Simulation summary

According to r2SCAN+D3(BJ), SnHf2S4Se2 (Cm, #8) has a lowest Γ-point phonon frequency excluding acoustic modes (imaginary reported as negative) of 51.60 cm-1. According to DFT-PBEsol, CuZn2Au3Ni6 (C2/m, #12) has a ρ of 12.56 g/cm3, a mean nearest-neighbor separation of 2.586 Å, a lattice parameter along the a axis of 8.923 Å, a unit-cell parameter b of 5.280 Å, a lattice parameter c of 6.386 Å and a β (conventional cell) of 92.03 °. At the DFT (r2SCAN) level, ZnPdV4 (P4/mmm, #123) shows a formation energy from the elements of -0.07 eV/atom. At the DFT (r2SCAN) level, D022 Al3Nb (I4/mmm, #139) shows a ρ of 4.579 g/cm3, a mean nearest-neighbor separation of 2.711 Å, a lattice parameter along the a axis of 3.834 Å, a lattice parameter c of 8.578 Å and a mean distance between the niobium site and the 12 closest atoms of 2.821 Å. In the lab, it shows a = 3.845, c = 8.601 Å (diffraction). In the lab, Al3Nb (tetragonal, I4/mmm) shows a density of 4.46 g/cm³ (theoretical density). At the DFT (r2SCAN) level, Lu4Ba3O9 (R32, #155) ((0001) in-plane biaxial strain of -1%) shows a theoretical lowest direct bandgap of 3.624 eV. In experiments on unstrained Lu4Ba3O9 (R3), the band gap is 5.64 eV (powder, diffuse reflectance). According to DFT (r2SCAN), Mn2B2Si (Cmmm, #65) ((001) in-plane biaxial strain of -1.6%) has a distance from Si to its farthest first-shell neighbor of 2.151 Å and a lattice strain Δd/d_0 of the (001) planes of 1.010 %. According to r2SCAN+D3(BJ), WMoS4 (P-6m2) has a formation energy from the elements of -1.03 eV/atom. According to DFT-PBEsol, PdKRbBr3Cl (Pm, #6) has a CBM effective mass of 0.83 m₀. At the PET-OMat-S (machine-learned potential) level, Pb3MgS4 (P3m1, #156) (remark: without LO-TO splitting) shows a highest optical phonon frequency at Γ of 306 cm-1. At the optB86b-vdW level, Ga2AlW6C3 (Cm, #8) shows an average DOS within approximately ±0.4 eV of the Fermi level of 0.595 states/eV per atom. At the GLLB-SC level, Zn3PI3 (Pm) shows a CBM effective mass of 0.19 m₀. According to DFT-PBEsol, orthorhombic BaSi2 (Pnma) (-1% uniaxial strain along [010]) has a V/N of 27.6 Å^3/atom. As measured, unstrained BaSi2 (Pnma) has a volume of 29.03 Å³/atom (diffraction). According to DFT (r2SCAN), SrSi2 (P-3m1) has a bulk modulus K of 60 GPa. When SrSi2 (SrSi2 type, P4332) is measured, the bulk modulus is 50.3 GPa. At the hybrid DFT (HSE06) level, Rb4Au4Se2TeS (Imm2) shows a mean S–neighbor distance (2 nearest neighbors) of 2.317 Å. At the DFT (r2SCAN) level, Al3RhMg3Si2 (P-62m, #189) shows an electron-phonon resistivity at 300 K of 17.9 μΩ-cm. At the optB88-vdW level, Hg4STe3 (P3m1) shows a formation energy from the elements of -0.08 eV/atom. At the PET-OMat-S (machine-learned potential) level, Zn2AgTa (P4mm, #99) shows a formation energy from the elements of 0.05 eV/atom. According to r2SCAN+rVV10, Ir2Mo (Cmcm, #63) has an average DOS within approximately ±0.2 eV of the Fermi level of 0.625 states/eV per atom. At the DFT-PBEsol level, CsErS2 (R-3m) shows a lowest Γ-point phonon frequency excluding acoustic modes (imaginary reported as negative) of 56.49 cm-1. At the SCAN+rVV10 level, RhLi2O2F (P-3m1, #164) shows a V/N of 8.9 Å^3/atom. At the hybrid DFT (HSE06) level, InZnSr (C2/m, #12) shows a theoretical energy gap of 0.00 eV. According to DFT (r2SCAN), HfCdCu2Se2Te2 (Fmm2, #42) ((001) in-plane biaxial strain of +1%) (remark: doubtful) has an ε(0) of 12.1. According to DFT (r2SCAN), SrTi2Ir3 (P4/mmm) has a V/N of 17.3 Å^3/atom. According to HSE06+D3(BJ), ZrS3 (P21/m, #11) (+2.25% uniaxial deformation along [100]) has a theoretical energy gap of 1.92 eV. Measurements on unstrained ZrS3 (monoclinic, P21/m) find an optical gap of 2.17 eV (single crystal, optical transmission).